Simulation summary

Compound	Space group	Method	Result	experiment
F4Gd3N2Rb	P-3m1	r2SCAN+rVV10	density 6.91 g/cc; energy relative to competing phases 150 meV/atom; cohesive energy 5.68 eV/atom	-
Cr5LiS8	F-43m	r²SCAN	density 3.44 g/cc; energy relative to competing phases 57 meV/atom; cohesive energy 4.10 eV/atom; density of states at the Fermi energy 0.39 per eV per atom	-
NTi9	P-3m1	r²SCAN	V/N 15.8 A^3/atom	-
Co3Mn2Na5O10	C2/m	r²SCAN	V/N 10.0 A^3/atom	-
F5LaTl2	C2/c	GGA-PBE	calculated minimum direct energy gap 3.54 eV	-
LaNi2Sn2	P4/nmm	GGA-PBE	ΔH_f -0.56 eV/atom	-
B6Y	Pm-3m	r²SCAN	magnetization M 0.00 μB/atom	-
cubic Gd2O3	-	HSE06	calculated band-gap energy 5.25 eV	band gap 5.3 eV (bixbyite)
BeBr4Li2	I-42m	GGA-PBE	V/N 27.3 A^3/atom	-
AsF3Fe2	I-4m2	r2SCAN+U	max. atomic moment 3.60 μ_B; saturation magnetic polarisation J_s 0.00 T; energy change from FM to the most stable non-FM ordering -270 meV per magnetic atom	-
MnAsO4·H2O	C2/c	r2SCAN+rVV10	V/N 10.4 A^3/atom	volume 9.94 Å³/atom (4 K, diffraction)
Zr2Cl	R-3m	r2SCAN+rVV10	V/N 22.7 A^3/atom	-